formula & symmetry & lab value & method & result \\
\hline
Sn6Fe6Er & Cmcm & volume = 17.15 Å³/atom (diffraction) & r2SCAN & cell volume per atom 17.4 Å³/atom \\
Sn2RuLa3 & Pnma & - & r2SCAN & bulk resistivity times mean free path along the axis where the product is largest 88.8 ×10⁻¹⁶ Ω m² \\
MgTlIO6 & P312 & - & r2SCAN & calculated spin-orbit-corrected direct band-gap energy 1.27 eV \\
C13H12ClCuN9S & Cmc2_1 & - & r²SCAN+rVV10 & copper electric field gradient (Vzz) -16.2 ×10²¹ V/m²; copper electric field gradient (EFG) asymmetry parameter 0.04; abs(CQ) for Cu 86.4 MHz; highest pure quadrupole resonance frequency of copper 43.2 MHz; sulfur electric field gradient (Vzz) 21.5 ×10²¹ V/m²; sulfur electric field gradient (EFG) asymmetry parameter 0.03 \\